Calculated properties

- γ-indium monoselenide: r²SCAN+rVV10 m*_DOS (electrons) 0.12 m_0, conduction-band effective DOS at room temperature 1.1e+18 cm⁻³, CB1–CB2 separation 1.64 eV, hole effective mass 0.30 m_0, hole DOS mass mdh 0.67 m_0, effective density of states in the valence band at room temperature 1.4e+19 cm⁻³ [measured: hole mass = 0.73 m_e (3-layer polytype, in the basal plane, photoluminescence of acceptor levels)]
- hexagonal Ba₂Pd₁₂Si₇ (P6̄): r²SCAN formation energy -0.66 eV atom⁻¹